Calculated properties

monoclinic Au₈Cu₃ (space group #12), neutral H interstitial (Hᵢ), 33-atom cell, Cu-rich / vdW-DF3-opt1 (remark: doubtful: it includes the strain energy of another functional's geometry) / defect formation enthalpy ΔHf 0.54 eV
rhombohedral As₄Rh₄Se₃Te (space group #146) / PET-OMAD-S (machine-learned potential) / cell volume per atom 17.9 Å3/atom
SrRh2P2 (space group I4/mmm), neutral P interstitial, 25-atom cell / TPSS / density of electronic states g(E) within roughly 0.4 eV on either side of the Fermi level 0.630 states/eV per atom
rhombohedral KO₃Ta (space group #148) / DFT-HSE06 / calculated band gap Eg 6.21 eV; vs measured: KO3Ta (Pm-3m): band gap = 3.5 eV (powder, diffuse reflectance)
tetragonal C₂HfNTi₂(110) surface (space group #107), 4.4 Å film / DFT-HSE06 / density of electronic states g(E) within roughly 0.2 eV on either side of the Fermi level 0.202 states/eV per atom
orthorhombic AlNi₅ (space group #65) / DFT-r2SCAN / density of electronic states g(E) within roughly 0.4 eV on either side of the Fermi level 0.842 states/eV per atom / spin polarization near EF -53.68 % / largest on-site spin moment 0.535 μB
Hf4ZrSe8Te2, neutral Zr-on-Hf antisite (site 2 of 4) in a sheet, 30-atom cell / DFT-HSE06 (remark: doubtful: the cell may not be fully relaxed) / calculated largest gap near EF 0.338 eV / calculated ε(lowest unoccupied) − ε(highest occupied) 0.338 eV
tetragonal Ni₄P₂Ta(001) surface (space group #136), 3.5 Å film / DFT-r2SCAN / surface energy 2.03 J/m^2